Simulation summary

We ran PBEsol on TlAlSb2 (space group P-4m2) and found that its unit-cell parameter a is 4.521 Å, its unit-cell parameter c is 6.417 Å, its density is 6.013 g cm⁻³, its mean nearest-neighbor separation is 2.734 Å, its shortest center-to-vertex distance in the Tl coordination polyhedron is 2.855 Å and its distance from thallium to the furthest atom in its first coordination sphere is 2.855 Å.
We ran PBEsol on Y2TaNbO8 (space group P2) and found that its density is 6.652 g cm⁻³, its mean nearest-neighbor separation is 1.973 Å, its unit-cell parameter a is 5.098 Å, its b-axis lattice constant is 5.406 Å, its unit-cell parameter c is 5.283 Å and its conventional-cell β is 96.48 °.
We ran PET-OMat-S (machine-learned potential) on AgAu2N (space group P4/mmm) ((001) biaxial strain, ε = -0.5%) and found that its cell volume per atom is 20.2 Å3/atom.
When ScBAl2N4 (space group Pm) is calculated with MACE-MPA-0 (machine-learned potential), the formation enthalpy is -1.16 eV/atom.
When Hf2NbO6 (space group P-3m1) ((0001) biaxial strain, ε = +3%) is calculated with PBEsol (remark: doubtful: the average over energy may be far from the value at the Fermi level itself, and can even change the other way), the electronic density of states near the Fermi level (within about 0.2 eV) is 0.706 states/eV per atom.
We ran PBE+U on La3VO6 (space group Cmc21) and found that its theoretical k-mesh bandgap (can be wider than the actual bandgap, values under 0.1 eV given as 0) is 1.78 eV.
We ran revTPSS on SrCaHfTiO6 (space group F-43m) (remark: doubtful) and found that its directionally averaged hole effective mass (harmonic mean) is 1.172 m_0.
When LiCoAl2 (space group Fm-3m) is calculated with PBE, the density is 3.956 g cm⁻³, the mean nearest-neighbor separation is 2.537 Å, the unit-cell parameter a is 5.860 Å and the avg. NN distance at the Li site (8 neighbors) is 2.537 Å.
When MnP-type CoP is calculated with LAK (remark: doubtful: it includes the strain energy of another functional's geometry), the formation enthalpy is -0.27 eV/atom. Experiment gives CoP (Pnma) a formation enthalpy of -34 kcal/mol, or -0.737 eV/atom (298 K).
We ran PBE on TaNbFe4In2 (space group R-3m) (remark: doubtful) and found that its electronic density of states near the Fermi level (within about 0.2 eV) is 0.200 states/eV per atom.
When Au4PbGeP4 (space group Amm2) (+0.75% biaxial strain in the (010) plane) is calculated with PBE, the unit-cell parameter a is 11.30 Å, the b-axis lattice constant is 3.237 Å, the unit-cell parameter c is 11.55 Å, the density is 9.364 g cm⁻³, the mean nearest-neighbor separation is 2.389 Å and the shortest center-to-vertex distance in the P coordination polyhedron is 2.208 Å.
When wolframite NiWO4 (uniaxial strain ε = +0.75% along [001]) is calculated with PBEsol, the electron effective mass m* is 0.85 m_0.
When SnSi7 (space group Pmm2) (at 2 GPa) is calculated with HSE06 (remark: doubtful: the step to a band edge, which was taken from another method's bands, may not hold here), the theoretical band gap Eg is 0.81 eV.
When antifluorite Na2O ((110) biaxial strain, ε = +2.4%) is calculated with PBEsol, the E(ε) − E(0) is 4.472 meV/atom and the direction-averaged in-plane stress σip (positive for tension) is 2.163 GPa.
When InGaSb2 (space group P3m1) (-1% biaxial strain in the (0001) plane) is calculated with PBE, the E(ε) − E(0) is 1.941 meV/atom and the direction-averaged in-plane stress σip (positive for tension) is -0.904 GPa.
When high-temperature tetragonal NbPO5 is calculated with HSE06@PBE, the theoretical band gap Eg is 5.31 eV.
We ran PBE on Sn2Al (space group I4/mmm) (uniaxial strain ε = -4.5% along [110]) and found that its mean ε_trans is 2.486 %.
We ran LDA on BaSc2B2O7 (space group R32) and found that its electron effective mass m* is 0.58 m_0.
We ran PBEsol on LaIrSi3 (space group I4mm) ((110) biaxial strain, ε = -1.5%) and found that its lowest ω_opt(Γ) (< 0 if imaginary) is 114.0 cm⁻¹.
When Sr2CdTeO6 (space group C2/m) is calculated with PBEsol, the formation enthalpy is -2.04 eV/atom.
We ran r2SCAN on Fe5Pt3Ni4 (space group Pm) (remark: doubtful: it includes the strain energy of another functional's geometry) and found that its formation enthalpy is -0.19 eV/atom.
When Cr2SbTe (space group P-6m2) ((0001) biaxial strain, ε = +2.4%) is calculated with SevenNet-0 (machine-learned potential), the cell volume per atom is 22.1 Å3/atom.
We ran r2SCAN on MoGaAs (space group I4mm) and found that its theoretical band gap Eg is 0.00 eV.
We ran PBE on Ni8Ge3Si5 (space group Cm) (remark: doubtful: it includes the strain energy of another functional's geometry) and found that its formation enthalpy is -0.39 eV/atom.
We ran r2SCAN on Ba2InAsO6 (space group P4/mmm) and found that its electronic density of states near the Fermi level (within about 0.2 eV) is 0.022 states/eV per atom.
When an isolated sheet of TiSTe (uniaxial strain εxx = +2%, x ∥ shortest lattice vector) is calculated with r2SCAN, the E(ε) − E(0) is 2.769 meV/atom and the uniaxial stress (tension positive) is 1.196 N/m.
We ran r2SCAN on Rb2KAsF6 (space group Fm-3m) (under +2.25% shear between [001] and [110]) (remark: doubtful) and found that its directionally averaged hole effective mass (harmonic mean) is 2.039 m_0.
When NaNO2 (space group Imm2) (+1.6% uniaxial strain along [010]) is calculated with PBEsol, the unit-cell parameter a is 3.540 Å, the b-axis lattice constant is 5.507 Å, the unit-cell parameter c is 5.517 Å, the density is 2.131 g cm⁻³, the mean nearest-neighbor separation is 1.570 Å and the shortest center-to-vertex distance in the N coordination polyhedron is 1.263 Å. As measured, NaNO2 (Imm2) has a = 3.665, b = 5.358, c = 5.67 Å (diffraction, on the paper's own axes). As measured, unstrained NaNO2 (body-centered orthorhombic, Imm2) has a density of 2.168 g/cm³.
We ran r²SCAN+D3(BJ) on BrF3 (space group Cmc2_1) and found that its electron effective mass m* is 1.45 m_0.
When W2MoN3 (space group P-6m2) (-2% biaxial strain in the (0001) plane) is calculated with PET-MAD-S 1.6 (machine-learned potential), the lowest ω_opt(Γ) (< 0 if imaginary) is 78.77 cm⁻¹.
We ran PBE+D3(BJ) on Hf3Te4 (space group R-3m) ((0001) biaxial strain, ε = +1.5%) and found that its unit-cell parameter a is 3.799 Å, its unit-cell parameter c is 46.19 Å, its density is 9.027 g cm⁻³, its mean nearest-neighbor separation is 2.846 Å, its shortest center-to-vertex distance in the Hf coordination polyhedron is 2.837 Å and its distance from hafnium to the furthest atom in its first coordination sphere is 3.197 Å.
When Zn2SnGeO6 (space group R3) (at 16 GPa) is calculated with PBE, the volume change is -8.352 %.